Simulation summary

When Cs2(NO2)(NO3) (Ima2) is calculated with r2SCAN meta-GGA, the atomic volume is 19 Å^3/atom.

When Y$_{2}$AuGe (yttrium gold germanide) (No. 38) is calculated with DFT (PBEsol), the atomic volume is 23 Å^3/atom.

When rubidium periodate (No. 88) is calculated with r2SCAN meta-GGA, the atomic volume is 19 Å^3/atom. In the lab, it shows a volume of 19.04 Å³/atom (diffraction).

When Ni$_{2}$GaO$_{4}$ (nickel gallium oxide) (No. 227) is calculated with r2SCAN meta-GGA, the atomic volume is 10 Å^3/atom.